Calculated properties

optB88-vdW run on Al3Ni2 intermetallic in No. 71, ε_biax = -1% in the (100) plane finished: density of states within about 0.2 eV of the Fermi energy = 0.417 states/eV per atom
DFT (r2SCAN) run on AlB2-type chromium diboride, applied [1-100]–[11-20] shear of +0.75% finished: density of states within about 0.2 eV of the Fermi energy = 0.400 states/eV per atom, mean Fermi speed = 3.222 10⁵ m/s, spin polarization P close to the Fermi level = 68.21 %, largest on-site spin moment = 2.079 μB, total energy per atom referenced to zero strain = 0.335 meV per atom, τ = 1.796 GPa; vs experiment: unstrained CrB2 (hexagonal C32 (AlB2-type), P6/mmm): ordered moment 0.5 μB (single crystal, for Cr, neutron scattering)
MS0 run on 1T-vanadium(IV) telluride, ε_biax = -1.5% in the (0001) plane finished: density of states within about 0.2 eV of the Fermi energy = 0.500 states/eV per atom, mean Fermi speed = 3.199 10⁵ m/s, spin polarization P close to the Fermi level = 60.99 %, largest on-site spin moment = 1.575 μB
r²SCAN+SOC run on Y2ZrRh3 intermetallic in No. 164 finished: density of states within about 0.2 eV of the Fermi energy = 0.595 states/eV per atom
HSE06+D3(BJ) run on ZrSnS3Te in P3m1 finished: density of states within about 0.2 eV of the Fermi energy = 0.182 states/eV per atom
DFT (r2SCAN) run on strontium tin germanide (SrSn2Ge2) in No. 164 finished: density of states within about 0.2 eV of the Fermi energy = 0.226 states/eV per atom, unscreened plasma energy averaged over polarisation directions = 3.770 eV, free-carrier plasma energy in the ab plane = 4.503 eV, Drude plasma energy ħω_p along the c axis = 1.446 eV, product of resistivity and electron mean free path, averaged over directions = 30.14 10⁻¹⁶ Ω m², in-plane ρλ product = 21.82 10⁻¹⁶ Ω m²
MS-PBEl run on L12 FePd3 in No. 221, 5 GPa finished: density of states within about 0.2 eV of the Fermi energy = 0.699 states/eV per atom, mean Fermi speed = 3.770 10⁵ m/s, spin polarization P close to the Fermi level = -42.30 %, largest on-site spin moment = 3.422 μB; vs experiment: FePd3 (Pm-3m) at ambient pressure: ordered moment 2.86 μB (for Fe, ordered alloy, neutron diffraction)
DFT-PBEsol run on Cu2GaAl2 intermetallic in No. 164 finished: density of states within about 0.2 eV of the Fermi energy = 0.298 states/eV per atom, G_VRH = 35.05 GPa, isotropic Young's modulus in the Voigt–Reuss–Hill (VRH) scheme = 95.00 GPa, C11 = 166.8 GPa, C12 = 99.72 GPa, C13 = 58.22 GPa
HSE12s run on SrCa3Ge4 in Cm, +1% uniaxial strain along [100] finished: density of states within about 0.2 eV of the Fermi energy = 0.329 states/eV per atom, total energy per atom referenced to zero strain = 0.584 meV per atom, axial stress under uniaxial loading (tensile positive) = 0.746 GPa
HISS run on MgPt2In intermetallic in No. 25 finished: density of states within about 0.2 eV of the Fermi energy = 0.210 states/eV per atom, mean Fermi speed = 13.29 10⁵ m/s
DFT-PBEsol run on Mo2SnC in P-6m2, on the lattice of Mo2GaC finished: density of states within about 0.2 eV of the Fermi energy = 0.736 states/eV per atom, mean Fermi speed = 4.421 10⁵ m/s, unscreened plasma energy averaged over polarisation directions = 5.984 eV, free-carrier plasma energy in the ab plane = 6.421 eV, Drude plasma energy ħω_p along the c axis = 4.996 eV, product of resistivity and electron mean free path, averaged over directions = 7.158 10⁻¹⁶ Ω m²
hybrid DFT (HSE06) run on YV2Al4 intermetallic in No. 139, at the lattice parameters of YNb2Al4 finished: density of states within about 0.2 eV of the Fermi energy = 0.421 states/eV per atom